Formula & Space group & Case & expt. & Theory & Remark & Result \\
\hline
GeSb2S4 & R3m & - & - & rVV10 & - & average volume per atom 24.3 Å^3/atom \\
Ba4HgCdSn2 & R-3m & - & - & DFT-PBE & - & average volume per atom 38.2 Å^3/atom \\
La4InSnSi4 & P4/m & at a pressure of 1.5 GPa & - & PET-OMAD-S (machine-learned potential) & - & average volume per atom 23.6 Å^3/atom \\
W2CoGa & Fm-3m & at the lattice parameters of Fe2CoGa & - & WC & - & electronic DOS in a window of about ±0.2 eV centered on the Fermi energy 0.722 states/eV per atom; average Fermi velocity 4.091 10⁵ m/s; spin polarization near E_F -49.63 %; maximum atom-resolved spin moment 0.912 Bohr magnetons \\
ordered Ta0.5Nb0.5N & P3m1 & - & - & DFT (LDA) & - & average volume per atom 12.6 Å^3/atom \\
BaPbTi2O6 & P4/mmm & - & - & DFT-HSE06 & - & calculated electronic band gap 3.12 eV \\
SnBrI & P3m1 & on the lattice of PbBrI & - & rev-vdW-DF2 & - & mean NN distance 3.098 Å; Sn-site bond length averaged over the 6 nearest neighbours 3.126 Å \\
tetragonal WSi2 & I4/mmm & -3% uniaxial strain along [100], other dimensions held & - & MACE-MPA-0 (machine-learned potential) & - & lowest q = 0 optical phonon frequency ν_opt (minus sign if imaginary) 259.2 cm⁻¹ \\
ordered RbCl0.8I0.2 & P4/mmm & at a pressure of 1.5 GPa & - & MACE-MPA-0 (machine-learned potential) & - & lowest q = 0 optical phonon frequency ν_opt (minus sign if imaginary) -56.22 cm⁻¹ \\
Ti4CoAlN2 & P-6m2 & at a pressure of 1.5 GPa & - & DFT-PBEsol & - & electronic DOS in a window of about ±0.2 eV centered on the Fermi energy 0.718 states/eV per atom \\
Pb2Si6C7Ge & P3m1 & -3.6% biaxial strain parallel to (0001) & - & rVV10 & - & electronic DOS in a window of about ±0.4 eV centered on the Fermi energy 0.172 states/eV per atom \\
Sc3YB2N6 & Cm & - & - & DFT-r2SCAN & - & directionally averaged hole effective mass (harmonic mean) 1.512 m₀ \\
TaNiAl2 & I-4m2 & -4.5% axial strain in the [001] direction & - & MACE-MPA-0 (machine-learned potential) & - & average volume per atom 14.5 Å^3/atom \\
HgPbS2 & P-6m2 & - & - & rev-vdW-DF2 & - & lattice constant a 4.179 Å; lattice parameter c 17.20 Å; D_calc 6.023 g/cc; mean NN distance 2.602 Å \\
Ga3PAs2 & P3m1 & - & - & DFT-PBEsol & - & elastic constant C33 153.5 GPa; elastic constant C44 41.06 GPa; Poisson's ratio (Hill) 0.242; empirically estimated Vickers hardness 6.998 GPa; aggregate compressional wave velocity V_P 5.239 km s⁻¹; polycrystalline transverse sound velocity 3.058 km s⁻¹ \\
MgGeN2 & P3m1 & -0.5% biaxial strain in the (0001) plane & - & PBE+D3(BJ) & - & ΔE vs. the undeformed cell 0.681 meV per atom; ⟨σ_∥⟩ (tension positive) -1.612 GPa \\
PbZnO2 & P21/m & - & - & DFT (LDA) & doubtful: it includes the strain energy of another functional's geometry & enthalpy of formation -1.43 eV per atom \\
Si2CGe & P3m1 & -1.2% axial strain in the [0001] direction & - & GFN1-xTB (tight binding) & without LO-TO splitting & top zone-centre optical mode 670 cm⁻¹ \\
Sc4YInN6 & C2/m & - & - & DFT-PBEsol & - & enthalpy of formation -1.64 eV per atom \\
gray selenium (Se) & - & -1.5% axial strain in the [11-20] direction & - & r²SCAN+rVV10 & doubtful: it relaxed to a cell whose proportions differ from the given one's by over 8% & lowest q = 0 optical phonon frequency ν_opt (minus sign if imaginary) 110.0 cm⁻¹ \\
Si7C3 & R3m & - & - & BLYP & - & electronic DOS in a window of about ±0.2 eV centered on the Fermi energy 0.145 states/eV per atom; shear modulus (VRH average) 72.77 GPa; Young's modulus (Voigt–Reuss–Hill average) 176.6 GPa; elastic constant C11 175.1 GPa; elastic constant C12 26.01 GPa; elastic constant C13 69.43 GPa \\
MgS & F-43m & - & MgS (Fm-3m): bulk modulus = 78.9 GPa (powder, high-pressure equation of state) & DFT-PBE & - & K_0 56 GPa \\
Fe4Ni & R-3m & at 4.5 GPa & - & DFT-PBE & - & lattice constant a 2.463 Å; lattice parameter c 30.53 Å; D_calc 8.758 g/cc; mean NN distance 2.436 Å; shortest Ni nearest-neighbour distance 2.463 Å; longest Ni–neighbour distance in the first coordination sphere 2.500 Å \\
HfTa2NbC4 & Cmmm & - & - & DFT-PBE & - & calculated electronic band gap 0.00 eV \\